Q: What does r2SCAN, of the electrons alone, at long wavelengths give for BaSbF5 in P4/nmm?
A: The birefringence is 0.052 and the refractive index is 1.615.

Q: What does r2SCAN, of the electrons alone, at long wavelengths give for lead bromochloride (PbBrCl) in Pnma, No. 62?
A: The birefringence is 0.086 and the refractive index is 2.285.

Task: estimate the r2SCAN, of the electrons alone, at long wavelengths result for CaMgZn2O4 in Pmn21, No. 31.
Answer: birefringence 0.051 and refractive index 1.874

Q: What does r2SCANh, of the electrons alone, at long wavelengths give for Mg2Ga2(CN2)5 in P1, No. 1?
A: The birefringence is 0.433 and the refractive index is 1.776.

Q: What does HSEsol, of the electrons alone, at long wavelengths give for ordered Hg0.5Cd0.5SiAs2 in I-4, No. 82?
A: The birefringence is 0.047 and the refractive index is 3.473.

Q: What does HSE06, on the structure from r2SCAN+U, of the electrons alone, at long wavelengths give for CaVO3 in P-1, No. 2?
A: The birefringence is 0.280 and the refractive index is 2.075.

Q: What does r2SCANh, of the electrons alone, at long wavelengths give for Ba2HgMoO6 in I4/m, No. 87?
A: The birefringence is 0.009 and the refractive index is 2.266.

Q: What does r2SCAN, of the electrons alone, at long wavelengths give for MgAlF5 in C2/c, No. 15?
A: The birefringence is 0.014 and the refractive index is 1.385.

Task: estimate the r2SCAN, of the electrons alone, at long wavelengths result for lithium indium telluride (LiInTe2) in Pna21, No. 33.
Answer: birefringence 0.047 and refractive index 2.515

Task: estimate the r2SCANh, of the electrons alone, at long wavelengths result for MgWO4 in C2.
Answer: birefringence 0.235 and refractive index 1.904
In experiments on MgWO4 (P2/c), the refractive index is 2.167 (at 1064 nm, greatest principal value, prisms).

Q: What does r2SCAN, of the electrons alone, at long wavelengths give for NbO(PO4) in Cc?
A: The birefringence is 0.162 and the refractive index is 1.919.

Q: What does r2SCAN, of the electrons alone, at long wavelengths give for ScAl2N3 in Pmn21?
A: The birefringence is 0.134 and the refractive index is 2.323.